Calculated properties

formula, space group, system, measured, method, remark, result
HgTe, F-43m, -, "shear modulus = 14.7 GPa, Young's modulus = 39.4 GPa (290 K, Hill average from single-crystal stiffnesses), C44 = 22.2 GPa, Debye temperature = 148 K (zincblende, calorimetric, low-temperature limit)", PBE+D3(BJ), -, G_Hill 13.76 GPa; Hill-averaged Young's modulus 37.64 GPa; elastic tensor component C44 20.22 GPa; shear sound speed (polycrystalline) 1.350 km s⁻¹; Debye temperature derived from elastic moduli 137.1 K
Ga8Ca3, Immm, -1% (001) biaxial strain, -, PBEsol, -, average volume per atom 20.4 Å³ per atom
1T-SnSe2, P-3m1, -, volume = 25.73 Å³/atom (diffraction), r2SCAN+rVV10, -, average volume per atom 26.4 Å³ per atom
FeRuBi2O6, R3, "ε_[0001] = +3%, uniaxial", -, r2SCAN, -, density of states within about 0.2 eV of the Fermi energy 0.502 states/eV per atom; spin polarisation of the electronic states near the Fermi level 64.18 %; largest atomic spin magnetic moment 3.960 μB
LiAg3, Pm-3m, -, -, r2SCAN, -, average volume per atom 16.5 Å³ per atom
NbWC2, P4/mmm, -, -, PBEsol, -, average volume per atom 10.6 Å³ per atom
ScInGaN3, Cm, -, -, PBE0, -, calculated energy band gap 3.23 eV
CaSr2O3, P-3m1, -, -, HSEsol, -, calculated energy band gap 4.77 eV
TaFePb2O6, P4/mmm, -, -, PBEsol, not the ground state, ΔH_f -1.78 eV atom⁻¹
rutile SnO2, P42/mnm, -3% uniaxial strain along [001], -, MACE-MPA-0 (machine-learned potential), -, ΔE vs. the undeformed cell 9.776 meV atom⁻¹; uniaxial tensile stress (negative in compression) -8.412 GPa
WZrTiS6, -, sheet, -, PBEsol, -, density of states within about 0.2 eV of the Fermi energy 0.588 states/eV per atom
ordered Zn0.5Cd0.5, Fd-3m, -, -, r2SCAN, -, density of states within about 0.2 eV of the Fermi energy 0.337 states/eV per atom; avg. Fermi velocity v_F 16.28 10⁵ m/s